Calculated properties

Crystal, Space group, Case, Theory, Remark, V/N [Å3/atom], experiment
GaAgNi2, "I4/mmm, #139", -, PET-OMat-S (machine-learned potential), -, 13.2, -
ZnSb2, Pna21, -, r2SCAN+rVV10, -, 30.6, -
A15 V3Sn, Pm-3n, -0.5% biaxial strain in the (001) plane, CHGNet 0.3.0 (machine-learned potential), -, 15.3, unstrained V3Sn (Pm-3n): volume 15.44 Å³/atom (diffraction)
KCsH2I4, "I422, #97", external pressure of 1.5 GPa, LDA, -, 32.1, -
CuSnAl, "Ima2, #46", -, r2SCAN, -, 17.3, -
Ag3CdAu2Pd6, "I4mm, #107", -, SevenNet-0 (machine-learned potential), -, 16.9, -
VBa2O4, "I4/mmm, #139", -, PBEsol, -, 14.4, -
MgPb2Sn2S5, R3m, -, PBEsol, -, 23.3, -
CuPtLa2, "Amm2, #38", -, MS1, -, 24.8, -
SnSi3, P-3m1, -, GFN1-xTB (tight binding), -, 24.1, -
ordered AlP0.8As0.2, "I-4, #82", external pressure of 1 GPa, LDA, -, 20.4, -
K2PCl5, "I4mm, #107", -, LDA, -, 25.1, -
ZrTi2SiO8, Cmmm, -, PBEsol, -, 10.3, -
ordered PbSe1.5S0.5, "Fmm2, #42", -, PBEsol, -, 25.4, -
Sn2PbMgTe4, "P2/m, #10", -, r2SCAN, -, 31.7, -
AlIn5As2Sb4, "P3m1, #156", -, r2SCAN+SOC, -, 31.9, -
PbZnAg2Se4, "I-4, #82", -, rMS-RPBEl, -, 27.7, -
AlGaB2P4, "Pm, #6", -, r2SCAN, -, 15.9, -
AuAgSe, "P21/m, #11", -, r2SCAN, -, 24.9, -
Sr2GeSe4, "Ama2, #40", ε_biax = -1.5% in the (001) plane, r2SCAN, -, 28.9, unstrained Sr2GeSe4 (Ama2): volume 28.70 Å³/atom (diffraction)
W3Nb2Ta, "Amm2, #38", -, PBEsol, -, 16.5, -
W5Y, "P2/m, #10", -, r2SCAN, -, 17.2, -
NbTa3Hf2C4, "C2, #5", -, PET-OMAD-S (machine-learned potential), -, 13.5, -
Ti2MoCu6, P6/mmm, -, r2SCAN, -, 12.9, -
HgN2, "C2/m, #12", -, PBEsol, -, 24.1, -
Pt3K2Se4, "Fmmm, #69", -, vdW-DF3-opt2, doubtful: it relaxed to a cell whose proportions differ from the given one's by over 8%, 25.2, -
ZrCaF6, "C2/m, #12", -, HSE06, -, 19.5, -
Ag, Fm-3m, +1.5% biaxial strain in the (110) plane, PET-OMAD-S (machine-learned potential), -, 16.9, unstrained Ag (Fm-3m): volume 17.06 Å³/atom (diffraction)
YLaSi2, Pmc21, -, PBEsol, -, 23.0, -
Sn2Te3, "P-3m1, #164", -, r2SCAN+rVV10, -, 31.9, -
NbNi2, Fd-3m, -, optB86b-vdW, -, 12.8, -
Ga2S3, R-3c, -, PBEsol, -, 18.0, "Ga2S3 (Cc): volume 21.34 Å³/atom (294 K, diffraction)"